First-principles data

PBE+U run on K3NiF6 [P-1] finished: average volume per atom = 16.9 A^3/atom
BLYP run on Cu3Au-type MnPt3 finished: average volume per atom = 16.0 A^3/atom [experiment: volume 14.80 Å³/atom (diffraction)]
PET-OMAD-S (machine-learned potential) run on PbSiC2 [P-4m2] finished: average volume per atom = 13.8 A^3/atom
rev-vdW-DF2 run on PbSnAs2 [R3m] finished: average volume per atom = 34.1 A^3/atom
DFT-PBEsol run on CuS [P4_2/mmc], +1.5% strain applied along the [110] axis finished: average volume per atom = 17.6 A^3/atom [experiment: unstrained CuS (P63/mmc): volume 16.82 Å³/atom (55 K, diffraction)]
DFT-PBEsol run on YFe3 [R-3m], -2% biaxial strain parallel to (0001) finished: average volume per atom = 13.9 A^3/atom
DFT-PBEsol run on MgZn4S4Se [R3m], +2.4% biaxial strain in the (0001) plane finished: average volume per atom = 21.1 A^3/atom
PBE+D3(BJ) run on ZrSnS2Se2 [P2/m], +3% biaxial strain parallel to (100) finished: average volume per atom = 24.3 A^3/atom
DFT-PBEsol run on Al5C3N [P63/mmc] finished: average volume per atom = 11.1 A^3/atom [experiment: Al5C3N (P63mc): volume 11.22 Å³/atom (diffraction)]
revPBE run on KNaHI [P4mm] finished: average volume per atom = 35.2 A^3/atom
DFT-PBE run on Ti2CN [P3m1], -2.4% strain applied along the [0001] axis finished: average volume per atom = 9.8 A^3/atom
GFN1-xTB (tight binding) run on TaW2MoSe8 [Pmm2] finished: average volume per atom = 18.8 A^3/atom
PBEsol+D3(BJ) run on cubic Cs3Sb [Fm-3m] finished: average volume per atom = 42.4 A^3/atom
GFN1-xTB (tight binding) run on WMoS4 [P-6m2], +2% uniaxial strain along [11-20] (remark: doubtful: it relaxed to a cell whose proportions differ from the given one's by over 8%) finished: average volume per atom = 17.5 A^3/atom
revPBE run on C15 HfCr2 finished: average volume per atom = 15.1 A^3/atom
PET-OMAD-S (machine-learned potential) run on ordered W0.5Mo0.5S3 [Cmmm] finished: average volume per atom = 27.0 A^3/atom